Formula	Space group	System	Method	Remark	Result	experiment
Cu<sub>4</sub>Li<sub>3</sub>NaS<sub>4</sub>	C2/m	-	PBEsol	-	electron effective mass 0.16 m_e	-
Li2LaInO4	I-42m	-	HSEsol	-	elastic constant C13 61.51 GPa; elastic constant C33 109.7 GPa; elastic constant C44 27.92 GPa; Poisson's ratio (Hill average) 0.336; longitudinal speed of sound in a polycrystal 5.180 km/s; transverse speed of sound in a polycrystal 2.575 km/s	-
CuSrAsF	P4/nmm	[100], [001] shear strain component = +2.25%	PBEsol+D3(BJ)	-	density of states within about 0.2 eV of the Fermi level 0.379 states/eV per atom	-
CuAu-ordered GaInP<sub>2</sub>	P-4m2	uniaxial strain ε = -1% along [001]	MACE-MPA-0 (machine-learned potential)	-	volume 23.7 Å³/atom	-
TiSn<sub>2</sub>Se<sub>4</sub>Te<sub>2</sub>	C2/m	at a pressure of 3 GPa	r2SCAN+D3(BJ)	-	lowest optical phonon at the zone centre (negative if imaginary) 43.13 cm⁻¹	-
MgZn2S2Se	I-4m2	-	PET-MAD-S 1.6 (machine-learned potential)	-	volume 21.6 Å³/atom	-
rhombohedral boron nitride	-	uniaxial strain ε = +1.5% along [11-20]	r2SCAN+rVV10	without LO-TO splitting	highest zone-center phonon 1344 cm-1	unstrained BN (rhombohedral, ABC stacking, R3m): highest zone-centre phonon 1366 cm⁻¹ (powder, Raman spectroscopy)
ZrAg5	Cmmm	-	PBEsol	-	bulk modulus 119 GPa	-